DFT-LDA run on Ag5 Ni1 Sn2 (Pmm2), uniaxially strained by -2% along [100] finished: maximum distance from Ni to its first-shell neighbors = 2.977 Å, ⟨ε⊥⟩ = 0.801 %
PET-MAD-S 1.6 (machine-learned potential) run on hexagonal argentous oxide (P3̄m1), +4.5% biaxial strain in (0001), no Poisson relaxation finished: total energy per atom referenced to zero strain = 33.03 meV per atom, mean in-plane stress (negative in compression) = 7.410 GPa
DFT-LDA run on LiZnAuSn (F-43m), at 1.5 GPa finished: mean atomic volume = 16.4 Å³ per atom
HSE run on S1 Te2 V2 (P3m1), biaxially strained by -3.6% in the (0001) plane finished: maximum local spin moment = 1.078 Bohr magnetons
GGA-PBE run on Co1 Pd1 Ru1 Si6 (I4mm) finished: a-axis lattice constant = 3.836 Å, lattice constant c = 17.97 Å, density = 5.462 g cm⁻³, average distance from each atom to its closest neighbor = 2.383 Å
r2SCAN+SOC run on Bi1 In1 S2 (P6̄m2), at 6 GPa finished: density of states within about 0.2 eV of the Fermi energy = 0.247 states/eV per atom, ⟨vF⟩ = 4.504 10⁵ m/s
rSCAN run on RuO2 (P42/mnm), at 3 GPa finished: density of states within about 0.2 eV of the Fermi energy = 0.496 states/eV per atom
PET-OMAD-S+D3(BJ) (machine-learned potential) run on brucite-type H₂CdO₂, biaxially strained by -2.4% in the (0001) plane finished: mean atomic volume = 9.2 Å³ per atom [observed: unstrained H2CdO2 (Cm): volume = 9.85 Å³/atom (diffraction)]
GFN1-xTB (tight binding) run on As2 B4 N1 P1 (P4̄2m) finished: bulk elastic modulus = 186 GPa
vdW-DF2 run on SiGe (Imm2), +0.5% biaxial strain in the (010) plane finished: hole effective mass (harmonic mean over directions) = 0.139 m₀
r²SCAN run on Ge1 Pt3 Si2 Ti3 (P6̄2m), biaxially strained by +2% in the (0001) plane finished: mean atomic volume = 15.5 Å³ per atom
GGA-PBE run on NiCuZn2 (Pmmm) finished: transverse sound velocity vt of the polycrystalline aggregate = 2.228 km/s, Debye temperature derived from elastic moduli = 321.2 K